Simulation summary

Q: What does DFT-HSE06 give for monoclinic ThMn$_4$As$_4$ [P2/m, monoclinic]?
A: The computed smallest valence-to-conduction band separation at the same k-point is 0.19 eV.

Q: What does DFT-HSE06 give for triclinic KB$_2$PO$_6$ [P1, triclinic]?
A: The computed smallest valence-to-conduction band separation at the same k-point is 8.56 eV.

Q: What does DFT-HSE06 give for tetragonal RbAuO [I4/mmm, tetragonal]?
A: The computed smallest valence-to-conduction band separation at the same k-point is 2.75 eV, the crystal density is 6.68 g cm⁻³ and the E$_{compound}$ − E$_{competing}$ phases is -86 meV per atom.

Q: What does DFT-HSE06 give for orthorhombic BaI$_2$ [Pnma, orthorhombic]?
A: The computed smallest valence-to-conduction band separation at the same k-point is 4.19 eV.

Q: What does DFT-HSE06 give for cubic RbTlTe [P2$_1$3, cubic]?
A: The computed smallest valence-to-conduction band separation at the same k-point is 2.04 eV.

Q: What does DFT-HSE06 give for monoclinic Rb$_3$ScF$_6$ [P2$_1$/c, monoclinic]?
A: The computed smallest valence-to-conduction band separation at the same k-point is 8.69 eV.

Task: estimate the r2SCAN+D4 result for monoclinic PN$_3$S$_2$Cl$_4$ [P2$_1$/m, monoclinic].
Answer: computed smallest valence-to-conduction band separation at the same k-point 2.84 eV

Task: estimate the HSEsol result for orthorhombic Ba$_2$SnBr$_6$ [Pnma, orthorhombic].
Answer: computed smallest valence-to-conduction band separation at the same k-point 3.87 eV and crystal density 5.02 g cm⁻³

Task: estimate the DFT-HSE06 result for tetragonal NaBiV$_2$O$_6$ [P4mm, tetragonal].
Answer: computed smallest valence-to-conduction band separation at the same k-point 3.30 eV

Experiment gives TlInS2 (layered, C2/c) a smallest direct gap of 2.58 eV (10 K, absorption and reflection spectroscopy).
Task: estimate the r2SCANh result for orthorhombic TlInS$_2$ [Cmc2$_1$, orthorhombic].
Answer: computed smallest valence-to-conduction band separation at the same k-point 2.82 eV, crystal density 5.49 g cm⁻³ and E$_{compound}$ − E$_{competing}$ phases 10 meV per atom

Q: What does DFT-HSE06 give for Ti3PdPt2Sn3 [P3m1]?
A: The computed smallest valence-to-conduction band separation at the same k-point is 1.67 eV.

Q: What does DFT-HSE06 give for MgFeH4 [Cmcm]?
A: The computed smallest valence-to-conduction band separation at the same k-point is 3.09 eV.

Task: estimate the DFT-HSE06 result for tetragonal Li$_4$MnO$_4$F [I$\bar{4}$, tetragonal].
Answer: computed smallest valence-to-conduction band separation at the same k-point 3.74 eV and crystal density 2.67 g cm⁻³

Q: What does DFT-HSE06 give for half-Heusler ScPdBi [F-43m]?
A: The computed smallest valence-to-conduction band separation at the same k-point is 0.58 eV.

Q: What does DFT-HSE06 give for hexagonal Rb$_2$BaAs$_2$ [P6$_3$/mmc, hexagonal]?
A: The computed smallest valence-to-conduction band separation at the same k-point is 0.55 eV and the crystal density is 3.66 g cm⁻³.

Q: What does r2SCAN+U give for rhombohedral MgMo$_2$O$_7$ [R$\bar{3}$, rhombohedral]?
A: The computed smallest valence-to-conduction band separation at the same k-point is 4.40 eV.

Experimentally, KCuZrS3 (Cmcm) has an optical gap of 1.4 eV (at an unstated temperature, by diffuse reflectance, on a powder).
Q: What does DFT-HSE06 give for orthorhombic KCuZrS$_3$ [Cmcm, orthorhombic]?
A: The computed smallest valence-to-conduction band separation at the same k-point is 1.52 eV.

Q: What does DFT-r2SCAN give for guyanaite (CrO$_2$H) [Pnnm, orthorhombic]?
A: The computed smallest valence-to-conduction band separation at the same k-point is 2.76 eV.

Task: estimate the DFT-PBE result for monoclinic LiSrGaP$_2$ [P2$_1$/c, monoclinic].
Answer: computed smallest valence-to-conduction band separation at the same k-point 1.40 eV

Task: estimate the DFT-r2SCAN result for rhombohedral Ag$_2$NiPdF$_6$ [R$\bar{3}$, rhombohedral].
Answer: computed smallest valence-to-conduction band separation at the same k-point 1.82 eV

Q: What does r2SCAN+rVV10 give for hexagonal LiTlSe [P6$_3$/mmc, hexagonal]?
A: The computed smallest valence-to-conduction band separation at the same k-point is 1.02 eV.

Task: estimate the DFT-HSE06 result for orthorhombic CsPbSb [Imm2, orthorhombic].
Answer: computed smallest valence-to-conduction band separation at the same k-point 0.89 eV

Experimentally, ZrO2 (monoclinic, P21/c) has a smallest direct gap of 5.3 eV (electron energy loss spectroscopy).
Q: What does DFT-r2SCAN give for tetragonal ZrO$_2$ [I4$_1$/acd, tetragonal]?
A: The computed smallest valence-to-conduction band separation at the same k-point is 3.96 eV.

Task: estimate the DFT-HSE06 result for hexagonal NaSe [P6$_3$/mmc, hexagonal].
Answer: computed smallest valence-to-conduction band separation at the same k-point 1.42 eV

Q: What does DFT-HSE06 give for K2Mg(CO3)2 [R-3m]?
A: The computed smallest valence-to-conduction band separation at the same k-point is 6.18 eV.

Task: estimate the r2SCAN+U result for U5O13 [Pbcm].
Answer: computed smallest valence-to-conduction band separation at the same k-point 1.41 eV

Task: estimate the r2SCAN+rVV10 result for rhombohedral Cs$_3$TlCl$_6$ [R$\bar{3}$c, rhombohedral].
Answer: computed smallest valence-to-conduction band separation at the same k-point 2.96 eV

Task: estimate the DFT-HSE06 result for trigonal NaHoF$_4$ [P3, trigonal] (remark: 4f levels left out).
Answer: computed smallest valence-to-conduction band separation at the same k-point 9.78 eV

In experiments on BaClF (tetragonal, P4/nmm), the density is 4.51 g/cm³ (291 K).
Q: What does r2SCAN0 give for BaClF [P63/mmc]?
A: The computed smallest valence-to-conduction band separation at the same k-point is 7.75 eV, the crystal density is 4.42 g cm⁻³ and the E$_{compound}$ − E$_{competing}$ phases is 70 meV per atom.

Task: estimate the DFT-HSE06 result for orthorhombic Sr$_2$CeO$_4$ [Pbam, orthorhombic].
Answer: computed smallest valence-to-conduction band separation at the same k-point 4.27 eV

Task: estimate the r2SCAN+rVV10 result for orthorhombic LiSrBr$_3$ [Pnma, orthorhombic].
Answer: computed smallest valence-to-conduction band separation at the same k-point 5.42 eV

Q: What does DFT-HSE06 give for orthorhombic RhVO$_4$ [Pnc2, orthorhombic]?
A: The computed smallest valence-to-conduction band separation at the same k-point is 1.74 eV.